Cs2S (P6_3/mmc) by r2SCAN+rVV10 => V/N 36.9 Å³/atom; vs expt.: Cs2S (Pnma): volume = 39.93 Å³/atom (diffraction)
Cs2CuF6 (I4/mmm) by DFT (r2SCAN) => V/N 19.8 Å³/atom; vs expt.: Cs2CuF6 (Fm-3m): volume = 19.41 Å³/atom (diffraction)
TlBi3O4Br4 (Amm2) by vdW-DF3-opt2 => V/N 21.0 Å³/atom
KGdGeSe4 (P2_1) by DFT (PBE) => V/N 30.8 Å³/atom
K6Po2Te (I4/mmm) by r2SCAN+rVV10 => V/N 46.6 Å³/atom
ThGe2O6 (C2/m) by r2SCAN+rVV10 => V/N 12.3 Å³/atom
NaMgBi (P4/nmm) by HSEsol => V/N 28.3 Å³/atom
KO2 (C2/c) by DFT (r2SCAN) => V/N 19.2 Å³/atom; vs expt.: KO2 (I4/mmm): volume = 18.16 Å³/atom (diffraction)
Hf2Mo3Re (P6_3/mmc) by DFT (r2SCAN) => V/N 17.7 Å³/atom
Cs2AgAlF6 (P4/mmm) by DFT (r2SCAN) => V/N 17.2 Å³/atom
CsBa3PbBi (Pmc2_1) by r2SCAN+rVV10 => V/N 46.1 Å³/atom
rhombohedral Bi2Se3 (R-3m) by HSE06+D3 => V/N 27.9 Å³/atom; vs expt.: volume = 28.38 Å³/atom (diffraction)
CsNiAuF6 (I-4m2) by r2SCAN+U => V/N 18.1 Å³/atom
Fe2NiN (C222_1) by DFT (r2SCAN) => V/N 10.3 Å³/atom
Mg2SnS4 (Pnma) by HSEsol => V/N 21.3 Å³/atom
W2B (Pnma) by DFT (PBE) => V/N 12.6 Å³/atom; vs expt.: W2B (I4/mcm): volume = 12.26 Å³/atom (diffraction)
Cs4Pb4Sn5 (I4mm) by DFT (r2SCAN) => V/N 46.8 Å³/atom
CuCdSCl (P2/m) by r2SCAN+rVV10 => V/N 20.9 Å³/atom
Ac2AlSn (Fm-3m) by DFT (r2SCAN) => V/N 33.2 Å³/atom
NaMn2InS4 (P-3m1) by DFT (r2SCAN) => V/N 21.2 Å³/atom
BaLaScO4 (Cmcm) by DFT (r2SCAN) => V/N 15.6 Å³/atom
NbSiS2Br6 (P-1) by r2SCAN+rVV10 => V/N 30.3 Å³/atom
MnSiF6 (P63/m) by r2SCAN+U => V/N 11.8 Å³/atom
Zr(SO4)2 (P-3m1) by r2SCAN+D4 => V/N 13.1 Å³/atom; vs expt.: Zr(SO4)2 (Pnma): volume = 11.60 Å³/atom (diffraction)